ordered GaP₀.₆₂₅As₀.₂₅Sb₀.₁₂₅ (#160), lattice fixed to that of In₈P₅As₂Sb; vdW-DF-C09; calculated band gap 0.00 eV
anatase titania (#141), (001) biaxial strain, ε_∥ = +2.4%, ε_⊥ = 0; DFT-PBEsol; calculated band gap 1.98 eV; vs expt.: unstrained TiO2 (anatase, I41/amd): band gap 3.25 eV
potassium hexafluoroiridate(IV) (#164); DFT-PBE; calculated band gap 0.00 eV
SrSc₂ZrO₆ (#155); DFT-HSE06; calculated band gap 4.65 eV
bismuth(III) oxide (#164), external pressure of 1.5 GPa; DFT-PBE; calculated band gap 1.13 eV; vs expt.: Bi2O3 (phase not stated): band gap 2.8 eV (n-type electrode)
rhombohedral aluminium carbide, (0001) plane strained biaxially by +1.5%; DFT-HSE06; calculated band gap 2.16 eV; vs expt.: unstrained Al4C3 (R-3m): band gap 2.3 eV (single crystal, optical absorption)
Tl₃PBr₆ (#225), external pressure of 1.5 GPa; PW91; calculated band gap 0.26 eV
ordered Ga₀.₅Al₀.₅Sb (#160), under uniaxial strain of -2.25% in the [0001] direction, other dimensions fixed; DFT-PBEsol; calculated band gap 0.15 eV
Sr2ZrTiO6 (Pmm2); DFT-PBEsol; calculated band gap 2.52 eV
Sr2InNbO6 (Fm-3m), on the lattice of Sr2InVO6; PBE0; calculated band gap 6.36 eV
VHf2NbO8 (I-4); TPSS; calculated band gap 0.46 eV
VSnS₄ (#65), external pressure of 6 GPa; DFT-r2SCAN; calculated band gap 0.00 eV
defect chalcopyrite cadmium thioaluminate, (110) plane strained biaxially by +1.2%; PBE0@PBE; calculated band gap 4.52 eV; vs expt.: CdAl2S4 (I-4): optical gap 3.94 eV (assuming a direct transition, at 85 K, from optical transmittance and reflectance, on a single crystal)
Mg2SiO4 (Fd-3m), +1.8% shear strain between [001] and [110]; HSE06+D3(BJ); calculated band gap 6.57 eV; vs expt.: unstrained Mg2SiO4 (forsterite, Pnma): band gap 8.8 eV
SrCu₂O₃ (#65), (010) plane strained biaxially by -3.6%; DFT-PBEsol; calculated band gap 0.00 eV
ordered InAs₀.₇₅Sb₀.₂₅ (#156); HSE06+D3(BJ)-ATM; calculated band gap 0.00 eV